Simulation summary

sX-LDA predicts that scandium oxysulphide (#164) (biaxially strained by -1.5% in the (0001) plane) has a calculated minimum direct band gap of 3.564 eV.
LDA+U gives zinc metavanadate (#38) a m$_e$* of 1.56 m₀.
PET-OMat-S (machine-learned potential) gives LaCu2P2 (I4/mmm) an incompressibility of 95 GPa.
MACE-MPA-0 (machine-learned potential) predicts that Al4SbAsBi2 (I-4) has an incompressibility of 51 GPa.
GFN1-xTB (tight binding) gives In$_4$NP$_2$As (#115) a shear modulus (VRH average) of 20.35 GPa, a VRH Young's modulus of 55.21 GPa, an elastic constant C$_{11}$ of 99.14 GPa, an elastic constant C$_{12}$ of 41.22 GPa, an elastic constant C$_{13}$ of 51.99 GPa and an elastic constant C$_{33}$ of 88.35 GPa.
r²SCAN gives rock-salt tantalum(IV) carbide an electronic DOS in a window of about ±0.4 eV centered on the Fermi energy of 0.303 states/eV per atom.
GGA-PBEsol gives CaTiIr$_2$Ge (#119) an incompressibility of 143 GPa.
PBEsol+DMFT predicts that TiPt$_2$Ga (#194) has a calculated bandgap energy of 0.0 eV.
LDA gives Sc$_2$TiAl (#225) a net spin moment of 0.6 μB per atom.
r²SCAN gives Zr$_8$ZnCdGa$_2$ (#89) a volume per atom of 21 Å^3/atom.
WC gives ScTaO4 (P21/c) (remark: doubtful: it includes the strain energy of another functional's geometry) a formation enthalpy of -3.2 eV per atom.
HSE06 gives Zn (C2/m) a volume per atom of 15 Å^3/atom. Experiment gives Zn (P63/mmc) a volume of 15.21 Å³/atom (diffraction).